| formula | space group | case | functional | remark | calculated smallest direct gap [eV] | experiment |
|---|---|---|---|---|---|---|
| tetragonal perovskite PbTiO3 | - | -0.75% uniaxial strain along [110] | PBEsol0 | - | 4.499 | - |
| ScInAlN3 | I4mm | +1.5% biaxial strain in the (001) plane | LDA | - | 0.888 | - |
| Sc2GaN3 | P63/mmc | - | HSE03 | - | 2.406 | - |
| InGa2AlP4 | Cm | - | TPSS | - | 1.597 | - |
| In2GaAlO6 | P-6m2 | +1.2% biaxial strain in the (0001) plane | PBE+D3(BJ) | - | 1.787 | - |
| ordered Si0.5Ge0.5 | Cm | - | HSE06@PBE | - | 1.214 | - |
| WMoS2Se2 | P3m1 | -2% biaxial strain in the (0001) plane | optB88-vdW | - | 1.237 | WMoS2Se2 (alloy, P63/mmc): optical gap 1.74 eV (nanostructure, UV-Vis absorbance) |
| Ge3N4 | I-43d | - | optB86b-vdW | - | 1.548 | - |
| Hf3Se5Te | - | sheet | HSE06@PBE | - | 2.182 | - |
| In2S3 | P61 | - | HSE06@PBE | - | 2.651 | In2S3 (β, I41/amd): smallest direct gap 2.03 eV (300 K, optical) |
| Ba2Zr2N3F3 | P-4m2 | - | PBEsol | - | 1.717 | - |
| Cd2ZnTe3 | Imm2 | - | PBE0 | - | 2.358 | - |
| InGaAlP3 | Cm | - | PBEsol | - | 1.591 | - |
| chalcopyrite ZnGeAs2 | - | -1.5% biaxial strain in the (110) plane | PBEsol | - | 0.253 | unstrained ZnGeAs2 (I-42d): band gap 1.15 eV |
| CuAu-ordered Ga0.5Al0.5As | P-4m2 | -3% uniaxial strain along [100] | HSE06@PBE | - | 1.790 | - |
| ordered Al0.25In0.75P | P-43m | - | PBEsol | - | 1.194 | Al0.25In0.75P (alloy, P63mc): band gap 2.05 eV (nanostructure, 300 K, cathodoluminescence) |
| GeSi4 | R3m | - | HSE06 | - | 2.006 | - |
| Rb2SnO2 | P212121 | -0.5% biaxial strain in the (001) plane | PBE0@PBE | - | 3.805 | - |
| Ce2ZrS6 | P-3m1 | - | HSE06 | doubtful: the step to a band edge, which was taken from another method's bands, may not hold here | 1.058 | - |
| ordered Ge0.1875Si0.8125 | Cm | - | GFN1-xTB (tight binding) | - | 0.700 | - |
| YSeH | P-6m2 | +0.5% biaxial strain in the (0001) plane | GW (G₀W₀@LDA) | - | 2.865 | - |
| ordered Sn0.625Ge0.375O | Cm | at 0.5 GPa | HSE06@PBE | doubtful: the cell's symmetry or starting geometry may have kept it from a lower structure | 2.446 | - |
| Al2ScInN4 | P2/m | +2.4% uniaxial strain along [001], other dimensions held | SCAN | - | 2.291 | - |
| TeF4 | P212121 | - | HSE06@PBE | - | 5.234 | - |
| W3S4Se2 | - | sheet | GFN1-xTB (tight binding) | - | 2.129 | - |
| Si2Sb2O | Cmc21 | - | HSE06@PBE | doubtful: the step to a band edge, which was taken from another method's bands, may not hold here | 0.674 | - |
| CaMgAsBr | Pmm2 | at 2 GPa | r2SCANh | - | 0.268 | - |
| ε-InSe | - | -2% biaxial strain in the (0001) plane | LDA | - | 0.478 | unstrained InSe (P-6m2): band gap 1.31 eV (4 K, near-band-edge photoluminescence peak) |
| ZnCdIn4Se8 | C2 | - | PBE | - | 0.862 | - |
| Zn3GeSSe2Te | - | sheet | HSE06 | - | 2.084 | - |
| Li3BiO4 | Pmn21 | - | PBEsol | - | 1.357 | - |
| In2AlSb2As | P3m1 | - | PBE0 | doubtful: the run may have ended in a false, metastable or unconverged electronic or spin state | 0.459 | - |